First-principles data

Calculations on the (120) surface of ErScNi (space group Pmc21) (no spin) with DFT (r2SCAN) yield a surface energy of 1.33 J/m2.
Calculations on the (001) surface plane of triclinic Rb22Zn5As10O (space group P-1, No. 2) with r2SCAN+rVV10 yield a surface energy of 0.21 J/m2.
Calculations on trigonal Ba2Pt (space group P-3m1, No. 164) with DFT (r2SCAN) yield a volume of 46.1 Å³/atom.
Calculations on tetragonal Co12Ni9Te4 (space group P4mm, No. 99) with DFT (r2SCAN) (remark: the magnetic order is undecided) yield a largest atomic moment of 2.07 μB, a magnetisation of 0.93 T, a size of the spin polarisation at Fermi level of 29 % and a lead of parallel spins over the best other order of 1 meV per magnetic atom.
With DFT (r2SCAN), we obtain for rhombohedral Ba2Ac6N7 (space group R-3m, No. 166) a volume of 23.9 Å³/atom.
Calculations on a dilute O solute in Tb4Zr2N5 (space group C2/m) with DFT (r2SCAN) yield a heat of solution of O on N's site of -6.21 eV, a heat of solution of O on N's site at saturation of 0.71 eV and a change of volume by one atom of O on N's site of -1.0 Å³.
Calculations on the (100) surface plane of cubic FeOs (space group Pm-3m, No. 221) with DFT (r2SCAN) yield a work function of 4.36 eV.
Calculations on rhombohedral KPa2ScP4 (space group R-3m, No. 166) with DFT (r2SCAN) yield a formation energy of -1.29 eV/atom.
With r2SCAN (on a learned potential's structures, which DFT didn't relax again where its forces were small, with any size correction from that potential's own relaxations), we obtain for cubic Ni3TeO6 (space group Ia-3, No. 206) (ion: O, by: vacancy, directions: 1) (remark: here with no correction for the supercell's size) a migration barrier for O by vacancies along the easiest path of 1.34 eV.
With DFT (r2SCAN), we obtain for Cu2W4O13 (space group Cc) a density of 7.13 g/cm³, an energy above competing phases of 55 meV/atom and a cohesive energy of 6.00 eV/atom.
With r2SCAN, against HSE06's band edges, we obtain for P on S's site in LiAgBeSiS4 (space group I-4) a defect's acceptor level, above the valence-band top of 1.55 eV, a defect's deepest level, from the nearer band edge of 1.55 eV, a peak energy of the acceptor's emission of 1.89 eV and a defect's classical barrier to capture of 2.53 eV.
Calculations on Hf11Au6N6 (space group Cmcm) with DFT (r2SCAN) yield a shear modulus of 88 GPa and a Young's modulus of 229 GPa.
Calculations on ZnGeO3 ilmenite with a hybrid's calculation of manganese's light (HSE06 ΔSCF on r2SCAN+U's structure, scaled to measurement) yield an energy of Mn²⁺'s emission of 1.9 eV.
With DFT (r2SCAN), we obtain for tetragonal Fe3Pt (space group P4/mmm, No. 123) a largest atomic moment of 3.34 μB, a magnetisation of 2.04 T, a size of the spin polarisation at Fermi level of 47 % and a lead of parallel spins over the best other order of 26 meV per magnetic atom. Experiment gives Fe3Pt (Cu3Au (L1_2) type, ordered, Pm-3m) a saturation moment per atom of 2.2 μB (extrapolated to 0 K, magnetization). Experiment gives Fe3Pt (ordered fcc, Pm-3m) an ordered moment of 2.7 μB (for Fe).
Calculations on monoclinic RbNa9Pt14Cu5Au (space group C2/m, No. 12) with DFT (r2SCAN) yield a bulk modulus of 111 GPa.
With DFT (r2SCAN), we obtain for chalcopyrite CuGaSe2 (space group I-42d, No. 122) an electronic permittivity by r2SCAN of 9.58. When it is measured, the electronic permittivity is 7.3 (298 K, from refractive index squared).